Computed values

ScAl (Fd-3m) | GGA-PBEsol | computed band gap 0.0 eV
Sc$_{2}$InN$_{3}$ (Immm, #71), sheared by +4.5% between the [100] and [010] axes | HSE | computed band gap 2.2 eV
Cd$_{2}$HgSe$_{3}$ (P3m1, #156) | B3LYP | computed band gap 1.0 eV
Ru$_{2}$Ni (C2/m, #12), -1.5% (001) biaxial strain, out-of-plane dimension fixed | GGA-PBE | computed band gap 0.0 eV
ordered Si$_{0.625}$Ge$_{0.375}$ (P$\bar{4}$3m, #215), pressure: 2 GPa | GW (G₀W₀@PBE) | computed band gap 0.9 eV
HfZrNb4 (F-43m) | r²SCAN | computed band gap 0.0 eV
InTaAs$_{2}$Cl$_{2}$ (Pm, #6) | optB88-vdW | computed band gap 0.0 eV
In5GaTe4Se2, sheet | HSE | computed band gap 2.4 eV
GaCl$_{2}$ (digallium tetrachloride) (Pnna, #52) | GGA-PBEsol | computed band gap 3.4 eV
Cs$_{2}$LiYCl$_{6}$ (caesium lithium yttrium chloride) (Fm$\bar{3}$m, #225), pressure: 4 GPa | GGA-PBE | computed band gap 4.9 eV; vs measured: Cs2LiYCl6 (Fm-3m) at ambient pressure: band gap = 7.5 eV (estimate from optical spectroscopy)
Sb$_{2}$NAs (P$\bar{4}$m2, #115), in the unit cell of In$_{2}$NAs | SCAN | computed band gap 0.0 eV
MgTe (magnesium telluride) (F$\bar{4}$3m, #216) | GW (G₀W₀@PBE) | computed band gap 3.6 eV; vs measured: band gap = 3.5 eV (quoted in the Experimental column of Table 1)
HfS2 (I-42d) | LDA | computed band gap 1.6 eV; vs measured: HfS2 (CdI2-type layered hexagonal, P-3m1): band gap = 2.01 eV (single crystal, 300 K, optical absorption)
ordered AlP$_{0.4}$As$_{0.6}$ (Imm2, #44) | PBE0 | computed band gap 2.7 eV
WSSe (R3m, #160) | GW (G₀W₀@PBE) | computed band gap 1.1 eV; vs measured: WSSe (R3m): optical gap = 1.84 eV (film, 1 layer, photoluminescence band centre)
Bi$_{3}$SbSeTe$_{5}$ (Pm, #6) | PBE+D3(BJ) | computed band gap 0.2 eV